Simulation summary

hexagonal NpBr3 (neptunium(III) bromide) (P6_3/m), biaxially strained by +2.4% in the (0001) plane, cell otherwise fixed by HSE03 → maximum spin magnetic moment on a single atom 3.972 μ_B, ΔE vs. the undeformed cell 5.519 meV/atom, ⟨σ∥⟩ (tension positive) 1.194 GPa
hexagonal Sb2Si3S9 (P6_3/m), biaxially strained by +2% in the (0001) plane, cell otherwise fixed by r2SCAN+D3(BJ) → reciprocal of the direction-averaged inverse hole effective mass 1.900 m₀, ΔE vs. the undeformed cell 3.685 meV/atom, ⟨σ∥⟩ (tension positive) 1.175 GPa
cubic PdBa4 (Pm-3m) by r2SCAN meta-GGA → crystallographic density Dx 4.081 g/cm³, mean NN distance 3.486 Å, unit-cell parameter a 6.438 Å, average Pd-site bond length (6 nearest neighbors) 3.219 Å
GeSi3 (P3m1), on the lattice of SnSi3 by HSE06 hybrid DFT → calculated Eg 1.00 eV
rhombohedral MoCs3O3H3 (R3), uniaxial strain ε = +2% along [1-100] by HSE06 hybrid DFT (remark: doubtful: the cells may differ in a second way, such as a distortion that only some of them made, so their differences needn't come from the stated change) → calculated direct gap Eg,dir 4.131 eV
BeCaO2 (I-42d), +1.5% biaxial strain in the (001) plane by DFT-LDA → calculated Eg 4.51 eV
MgPtO3 (P6322) by r2SCAN+D3(BJ) → static k value 11.2
orthorhombic AlWO4 (Cmmm), +0.75% (001) biaxial strain by HSE06 hybrid DFT → cell volume per atom 9.9 Å3/atom [measured: unstrained AlWO4 (C2/m): volume = 9.78 Å³/atom (diffraction)]
cubic AlNi4U (F-43m), +2% (001) biaxial strain by r2SCAN meta-GGA → lowest zone-centre optic mode frequency (negative when imaginary) -53.09 cm⁻¹
Pt8Al (I4/mmm) by MEAM (force field) → elastic tensor component C44 83.02 GPa, ν (Hill average) 0.386, longitudinal acoustic velocity (polycrystalline average) 4.362 km/s, polycrystalline transverse sound velocity 1.881 km/s, ΘD (elastic) 257.7 K
hexagonal PdBaO3 (P6_3mc) by MACE-MPA-0 (machine-learned potential) → cell volume per atom 15.9 Å3/atom
tetragonal CdPt5Si (P4/mmm) by optB88-vdW → elastic tensor component C33 246.9 GPa, elastic tensor component C44 50.43 GPa, ν (Hill average) 0.373, longitudinal acoustic velocity (polycrystalline average) 4.004 km/s, polycrystalline transverse sound velocity 1.801 km/s, ΘD (elastic) 238.0 K
tetragonal Bi3Ba6O2 (I4/mmm) by r2SCAN meta-GGA → heat of formation -1.75 eV per atom
Pb7SnS6Se2 (C2/m) by HSE06 hybrid DFT → calculated Eg 0.67 eV
Zr3Rh2PdAlIn2 (Amm2) by r2SCAN meta-GGA → density of states within about 0.2 eV of the Fermi energy 0.488 states/eV per atom
CuRh2Te4 (Fd-3m) by MACE-MPA-0 (machine-learned potential) → lowest zone-centre optic mode frequency (negative when imaginary) 63.68 cm⁻¹